{"formula": "Pb4SnSe5", "sg": "I4/mmm", "xc": "HSE03", "remark": "doubtful: the gap is so narrow that the bands may be crossed or inverted", "calculated band-gap energy [eV]": 0.12}
{"formula": "ordered In0.25Ga0.75Te", "sg": "P3m1", "xc": "PBE0@PBE", "calculated band-gap energy [eV]": 1.33}
{"formula": "KNaLi2Se2", "sg": "P4mm", "case": "-2% biaxial strain in the (001) plane", "xc": "GW (G₀W₀@PBE)", "calculated band-gap energy [eV]": 3.62}
{"formula": "ordered AlP0.75Sb0.25", "sg": "R3m", "xc": "r2SCAN", "calculated band-gap energy [eV]": 0.38}
{"formula": "SnZn2Te3", "sg": "P3m1", "case": "2 GPa", "xc": "PBE", "calculated band-gap energy [eV]": 0.31}
{"formula": "CaSnO3", "sg": "R3m", "case": "4 GPa", "xc": "HSE06@PBE", "calculated band-gap energy [eV]": 3.96, "measured": "CaSnO3 (Pnma) at ambient pressure: optical gap = 4.44 eV (at an unstated temperature)"}
{"formula": "ordered In0.75Al0.25N", "sg": "R3m", "case": "with the lattice vectors of In3GaN4", "xc": "PBEsol", "remark": "doubtful: the gap is so narrow that the bands may be crossed or inverted", "calculated band-gap energy [eV]": 0.05}
{"formula": "w-BN", "sg": "P6_3mc", "xc": "PBE", "calculated band-gap energy [eV]": 5.22, "measured": "BN (phase not stated): band gap = 5.9 eV (298 K)"}
{"formula": "zinc-blende ZnS", "sg": "F-43m", "xc": "PBE", "calculated band-gap energy [eV]": 2.23, "measured": "band gap = 3.67 eV (cubic, 298 K)"}
{"formula": "Na3OCl", "sg": "Pm-3m", "case": "under biaxial strain of -2% in the (111) plane", "xc": "HSE06@PBE", "calculated band-gap energy [eV]": 3.73}
{"formula": "MgHfSc2", "sg": "Pmm2", "case": "at 8 GPa", "xc": "PBEsol", "calculated band-gap energy [eV]": 0.00}
{"formula": "PbC3O8", "sg": "Immm", "xc": "PBE", "calculated band-gap energy [eV]": 0.00}
{"formula": "In", "sg": "Pm-3m", "xc": "PBEsol", "calculated band-gap energy [eV]": 0.00, "measured": "In (I4/mmm): band gap = 0 eV (a metal, no gap)"}
{"formula": "Ge2STe", "sg": "Pm", "case": "+1.6% biaxial strain in the (001) plane, other dimensions held", "xc": "PBE", "calculated band-gap energy [eV]": 0.36}
{"formula": "Al2B3N5", "sg": "R3m", "case": "-1.5% [0001] uniaxial strain", "xc": "PBE", "calculated band-gap energy [eV]": 2.85}
{"formula": "WTaIrPt", "sg": "Pmm2", "xc": "r2SCAN", "calculated band-gap energy [eV]": 0.00}
{"formula": "K4ZnP2", "sg": "R-3m", "case": "+1% biaxial strain in (0001), no Poisson relaxation", "xc": "HSE06@PBE", "calculated band-gap energy [eV]": 1.63}
{"formula": "smithsonite (ZnCO3)", "sg": "R-3c", "xc": "HSE06@PBE", "calculated band-gap energy [eV]": 5.87}
{"formula": "In2Ga2PAs3", "sg": "R3m", "xc": "revTPSS", "remark": "doubtful: the gap is so narrow that the bands may be crossed or inverted", "calculated band-gap energy [eV]": 0.11}
{"formula": "ordered Cd0.5Zn0.5S", "sg": "P-4m2", "case": "with the lattice vectors of CdZnSe2", "xc": "PBE0", "calculated band-gap energy [eV]": 2.61}
{"formula": "SnGeSi2O8", "sg": "C2", "case": "under biaxial strain of -2% in the (010) plane", "xc": "PBE0@PBE", "calculated band-gap energy [eV]": 6.10}
{"formula": "MnP-type FeP", "case": "+3% biaxial strain in (010), no Poisson relaxation", "xc": "WC", "calculated band-gap energy [eV]": 0.00}
{"formula": "LaLuAl2O6", "sg": "P4/nbm", "xc": "PBE", "calculated band-gap energy [eV]": 3.43}
{"formula": "Sr2PbSnO6", "sg": "P4/mmm", "xc": "revPBE", "calculated band-gap energy [eV]": 0.00}